Calculations on ScAl₅As₅Se (space group P1) with DFT (PBEsol) yield a volume of 18.6 Å³ per atom.
With SevenNet-l3i5 (machine-learned potential), we obtain for TiCoNi₂ (space group P4/mmm) (biaxially strained by -2% in the (001) plane) a volume of 11.5 Å³ per atom.
Calculations on MgCu₄P₂ (space group R3̄m) (-1% [112̄0] uniaxial strain) with SevenNet-0 (machine-learned potential) yield a volume of 13.8 Å³ per atom.
Calculations on KCN (space group Cc) (P = 2 GPa) with PET-MAD-S 1.6+D3(BJ) (machine-learned potential) yield a volume of 19.8 Å³ per atom.
With DFT (PBEsol), we obtain for CsCl-type CuZr (+1.5% [111] uniaxial strain) a volume of 16.9 Å³ per atom.
With DFT (PBEsol), we obtain for La₄Ti₃O₁₂ (space group R3̄) (biaxially strained by -2% in the (112̄0) plane) a volume of 11.8 Å³ per atom. Measurements on unstrained La4Ti3O12 (R-3) find a volume of 12.33 Å³/atom (diffraction).
Calculations on Sr₂CaBr₆ (space group C2/m) (+0.75% [001] uniaxial strain) with PET-OMAD-S+D3(BJ) (machine-learned potential) yield a volume of 31.5 Å³ per atom.
With PET-OMat-S (machine-learned potential), we obtain for Os₂Ni₉As (space group P4/mmm) a volume of 11.7 Å³ per atom.
Calculations on K₂FeO₂F₄ (space group C2/m) with DFT (r2SCAN) (remark: doubtful: two programs disagree under PBEsol) yield a volume of 13.7 Å³ per atom.
With r2SCAN+rVV10, we obtain for Pb₂CdBr₆ (space group P3̄1m) a volume of 33.4 Å³ per atom.
With DFT (PBEsol), we obtain for ε-Bi2O3 (space group Pccn) (-1% uniaxial strain along [100]) a volume of 17.4 Å³ per atom. Measurements on unstrained Bi2O3 (Pccn) find a volume of 17.62 Å³/atom (293 K, diffraction).
With MACE-MPA-0+D3(BJ) (machine-learned potential), we obtain for Mg3Cd2ZnTe6 (space group P3m1) a volume of 33.1 Å³ per atom.
Calculations on CdSnS (space group P3m1) with DFT (LDA) yield a volume of 22.0 Å³ per atom.
Calculations on Au₃Pd₄ (space group I4/mmm) with PET-OMat-S (machine-learned potential) yield a volume of 16.5 Å³ per atom.
Calculations on C₁₄H₁₄N₄O₄ (space group P1̄) (P = 2 GPa) with r2SCAN+D3(BJ) yield a volume of 8.2 Å³ per atom. In the lab, C14H14N4O4 (P-1) at ambient pressure shows a volume of 9.93 Å³/atom (298 K, diffraction).
Calculations on KMn₂S₂ (space group I4/mmm) with DFT (PBEsol) yield a volume of 16.9 Å³ per atom.
Calculations on ordered PtSe₀.₅S₀.₅ (space group P4/mmm) with MACE-MPA-0 (machine-learned potential) yield a volume of 17.9 Å³ per atom.
Calculations on ZrTiPd₂Si₂ (space group I4̄) with DFT (r2SCAN) yield a volume of 18.2 Å³ per atom.
With DFT (PBEsol), we obtain for ordered BaSn₀.₇₅Ge₂.₂₅ (space group Cm) a volume of 25.2 Å³ per atom.
With DFT (PBEsol), we obtain for Ta2TiSiC4 (space group P3m1) (P3m1 order with 20% unlike pairs) a volume of 12.7 Å³ per atom.
Calculations on BaAg2AlSe4 (space group I-42m) with DFT (PBEsol) yield a volume of 25.0 Å³ per atom.
Calculations on coesite (SiO₂) (space group C2/c) (-0.8% [001] uniaxial strain) with hybrid DFT (HSE06) yield a volume of 11.5 Å³ per atom. When unstrained SiO2 (C2/c) is measured, the volume is 12.71 Å³/atom (diffraction).
With r2SCAN+D3(BJ), we obtain for CO2 (space group Pa-3) a volume of 13.5 Å³ per atom. Experiment gives it a volume of 14.82 Å³/atom (150 K, diffraction).
With SevenNet-0 (machine-learned potential), we obtain for FeCuGa2 (space group P4/mmm) (-1.2% uniaxial strain along [001]) a volume of 13.0 Å³ per atom.